## Nb3Be2B2 (Immm)
r2SCAN results
ρ: 6.65 g/cm3
ΔE vs. competing phases: 18 meV/atom
cohesive energy: 6.22 eV atom⁻¹
Fermi-level density of states: 0.31 per eV per atom

## Ag2BeSnS4 (I-42m)
r2SCAN results
ion-clamped dielectric constant (r²SCAN): 6.69

## ZnInAlTe4 (I-4)
r2SCAN+rVV10 results
volume per atom: 32.2 A^3/atom

## Hg5SeS4 (R3m)
r2SCAN+rVV10 results
ρ: 7.65 g/cm3
ΔE vs. competing phases: 43 meV/atom
cohesive energy: 2.07 eV atom⁻¹
Fermi-level density of states: 0.01 per eV per atom

## PbZrO3 (Amm2)
DD-RSH-CAM with spin-orbit coupling results
calculated minimum direct energy gap less the fundamental gap with the dielectric-dependent range-separated hybrid DD-RSH-CAM: 0.35 eV

## Mg36Ir17Ag (P4/mmm)
r2SCAN results
formation enthalpy: -0.34 eV atom⁻¹

## monoclinic Cu2SiS3
HSE06 results
calculated min. direct gap: 2.46 eV
lab value: band gap = 2.56 eV (powder)

## Sc3Hf2Si4 (Pnma)
r2SCAN results
ρ: 6.04 g/cm3
ΔE vs. competing phases: 38 meV/atom
cohesive energy: 5.64 eV atom⁻¹
Fermi-level density of states: 0.69 per eV per atom

## Tl2TeS3 (Pnma), (100) face
r2SCAN results
surface formation energy: 0.15 J/m²

## Ti6CN (C2)
r2SCAN results
volume per atom: 14.2 A^3/atom

## rhombohedral bismuth ferrite, (11-20) face
r2SCAN+U results
surface formation energy: 1.14 J/m²

## Ba2InTaO6 (Fm-3m), (210) surface
r2SCAN results
surface formation energy: 1.38 J/m²

## YAg2Ga2Al7S16 (C2)
HSE06 results
calculated E_gap: 2.93 eV

## LaPdZn11 (C2/m)
r2SCAN results
ρ: 7.76 g/cm3
ΔE vs. competing phases: 40 meV/atom
cohesive energy: 2.14 eV atom⁻¹
Fermi-level density of states: 0.32 per eV per atom

## Zr5Ge3B (P63/mcm), (10-12) surface
r2SCAN results
work function: 3.85 eV

## Co2Si(P2O7)2 (C2/c), neutral O monovacancy, O-rich growth conditions
r2SCAN+U results
E_form: 4.39 eV